{"compound": "HgTiO3", "space_group": "R-3, no. 148", "method": "DFT-r2SCAN", "magnetic moment per atom [μ_B/atom]": 0.00}
{"compound": "Ruddlesden-Popper Sr2TiO4", "space_group": "I4/mmm, no. 139", "experiment": "band gap 3.52 eV (powder, 295 K, diffuse reflectance)", "method": "G0W0 with the Bethe-Salpeter equation (from r2SCAN)", "remark": "estimated for the indirect exciton, with the direct one at 3.84 eV", "calculated G0W0+BSE optical gap [eV]": 3.55}
{"compound": "Rb2HgSn", "space_group": "Cmcm, no. 63", "method": "DFT-HSE06", "calculated band-gap energy [eV]": 0.51}
{"compound": "K5AgBi2", "space_group": "P63/mmc", "method": "the learned potential PET-MAD", "ΔE from this crystal to the lowest-energy alternative found by structure search [meV per atom]": -9}
{"compound": "Mn7O12", "space_group": "C2/m, no. 12", "method": "DFT-PBE", "formation enthalpy [eV atom⁻¹]": -1.66}
{"compound": "CsP2N3F2", "space_group": "Pmn21, no. 31", "method": "DFT-r2SCAN", "mass per unit volume [g/cm^3]": 3.32, "E_compound − E_competing phases [meV per atom]": 22, "cohesive energy (E_coh) [eV atom⁻¹]": 4.41}
{"compound": "TlCr2F7", "space_group": "C2/m, no. 12", "method": "r2SCAN+rVV10", "cell volume per atom [Å³ per atom]": 14.6}
{"compound": "YbMgNiH4", "space_group": "P213, no. 198", "method": "DFT-r2SCAN", "mass per unit volume [g/cm^3]": 5.99, "E_compound − E_competing phases [meV per atom]": 24, "cohesive energy (E_coh) [eV atom⁻¹]": 2.99}
{"compound": "W2ReCo", "space_group": "P42/mmc, no. 131", "method": "DFT-r2SCAN", "formation enthalpy [eV atom⁻¹]": 0.15}
{"compound": "AgYTe2", "space_group": "P-421m, no. 113", "method": "r2SCAN+rVV10", "formation enthalpy [eV atom⁻¹]": -1.08}
{"compound": "CaUF5", "space_group": "P212121, no. 19", "method": "DFT-r2SCAN", "cell volume per atom [Å³ per atom]": 14.4}
{"compound": "GdPt", "space_group": "I41/amd, no. 141", "experiment": "GdPt (phase not stated): formation enthalpy -218.6 kJ/mol (298 K, high temperature calorimetry)", "method": "DFT-r2SCAN", "formation enthalpy [eV atom⁻¹]": -1.25}